Simulation summary

[DFT (LDA)] AlGa2BAs4 in Pm: hole mass (harmonic mean over directions) = 0.156 m_e
[DFT-PBE] B33 ZrNi in Cmcm, (001) surface, 8.1 Å film: work function = 3.88 eV
[DFT-PBE] InAg in P-6m2, (11-20) face, 4.9 Å slab: surface energy = 0.53 J/m2
[DFT-PBE] 2H-WSe2 in P63/mmc, at a (0001) biaxial strain of +0.8%: calculated widest gap near the Fermi level = 0.854 eV, calculated gap between filled and empty levels = 0.854 eV; vs expt.: unstrained WSe2 (2H, P63/mmc): band gap = 1.2 eV
[LAK] α-GeSe in Pnma, 2D sheet, 4-layer-thick film: electron affinity = 3.53 eV; vs expt.: GeSe (Pnma): electron affinity = 4.27 eV (ionisation energy less the band gap)
[DFT-PBEsol] SiC3 in R3m, (11-20) surface, 4.2 Å film: ionization energy = 4.69 eV
[DFT-PBE] NbMoN2 in P-6m2, Nb_Mo^0, supercell size: 36 atoms, reference: pure elements: defect formation energy = -2.41 eV
[DFT-PBE] Bi2Sb2S3Te3, 2D sheet: mean distance to the nearest neighbour = 2.828 Å, height between the outermost atoms = 7.219 Å, lattice constant a = 4.199 Å, lattice constant b = 7.272 Å, mean distance from S to its 3 nearest neighbours = 2.826 Å
[PET-MAD-S 1.6 (machine-learned potential)] Ru2TaTi in P4/mmm, (110) face, 4.3 Å slab: surface energy = 2.39 J/m2
[r2SCAN+rVV10] Pt2Sn2S3Se5 in Pm, 2D sheet, 2-layer-thick film (remark: doubtful): ionization energy = 5.96 eV
[revPBE] MgS in P63mc, V_Mg^0 (site 1 of 4), Mg-rich limit, 48-atom supercell (remark: doubtful: it includes the strain energy of another functional's geometry): defect formation energy = 5.92 eV
[PBE+D3(BJ)] HfVSe2Te2 in Pm: lattice constant a = 6.287 Å, lattice constant b = 3.630 Å, lattice constant c = 6.292 Å, density = 7.429 g/cm³, mean distance to the nearest neighbour = 2.616 Å, β of the conventional cell = 90.27 °
[DFT (r2SCAN)] Si2GeSn in R3m, (11-20) face, 10.3 Å layer with hydrogen surface passivation: electron affinity = 3.37 eV
[DFT-PBE] CoNi3Si8 in Pm-3m, neutral Ni vacancy, 24-atom cell: density of states within about 0.4 eV of the Fermi level = 0.252 states/eV per atom
[PBE+D3] B1 InN: highest zone-centre vibration of the computed cell = 464.1 cm⁻¹
[PBE+D3(BJ)] As2S3 in P-1: volume = 23.6 Å³/atom; vs expt.: volume = 24.42 Å³/atom (diffraction)
[DFT (r2SCAN)] Ga3AlN3P in Cm, (010) surface, 6.7 Å film: ionization energy = 5.55 eV
[MACE-MPA-0 (machine-learned potential)] Sn2TiSSe5 in Cm, Bi_Sn (next to 1 S and 5 Se), 1 of 6 replaced (remark: doubtful: it includes the strain energy of another functional's geometry): substitution energy = 0.55 eV
[DFT (r2SCAN)] PdTiGe in P-62m: volume = 15.5 Å³/atom; vs expt.: volume = 15.52 Å³/atom (293 K, diffraction)
[DFT (LDA)] Mg3SSe2 in P-3m1, (10-10) face, 13.1 Å slab: electron affinity = 4.01 eV
[hybrid DFT (HSE06)] Al2NP in P3m1: calculated band gap = 0.23 eV
[HSE06@PBE] Al2Ga2InAs5 in Cm: calculated band gap = 1.21 eV
[PET-MAD-S 1.6 (machine-learned potential)] Al5PAs4 in I-4m2: shear modulus (Hill average) = 41.23 GPa, Young's modulus (Hill average) = 103.3 GPa, elastic constant C11 = 133.2 GPa, elastic constant C12 = 24.93 GPa, elastic constant C13 = 51.37 GPa, elastic constant C33 = 106.5 GPa
[DFT (r2SCAN)] Re2B in I4/mcm: density of states within about 0.4 eV of the Fermi level = 0.446 states/eV per atom
[revPBE+D3(BJ)] β-GaS in P63/mmc, 2D sheet, 3-layer-thick film: mean electron mass = 0.53 m_e
[RPBE] PdIrGe in P4/nmm, (100) face, 9.6 Å slab: density of states within about 0.2 eV of the Fermi level = 0.591 states/eV per atom
[AM05] SnSiGe2 in R3m, Sb_Sn, 1 of 7 replaced: substitution energy = 0.53 eV
[DFT-PBE] SnSe2 in Fd-3m, (001) face, 8.3 Å slab: mean distance to the nearest neighbour = 2.684 Å, distance between the film's outermost nuclei = 6.004 Å, shortest distance between two atoms = 2.637 Å
[DFT-PBEsol] Al4Sr in I4/mmm, (100) face, 8.8 Å slab: mean distance to the nearest neighbour = 2.788 Å, distance between the film's outermost nuclei = 6.931 Å, shortest distance between two atoms = 2.599 Å
[DFT-PBE] Cu2PBr in R3m: lattice constant a = 3.643 Å, lattice constant c = 21.07 Å, density = 4.895 g/cm³, mean distance to the nearest neighbour = 2.281 Å, shortest distance between two atoms = 2.162 Å
[revPBE] SnIn2, (001) surface slab, approximately 7 Å in thickness, {110}-oriented with respect to the parent tetragonal axes: calculated band gap = 0.00 eV
[MS2] 1T-HfS2 in P-3m1, 2D sheet, 1L: electron affinity = 5.16 eV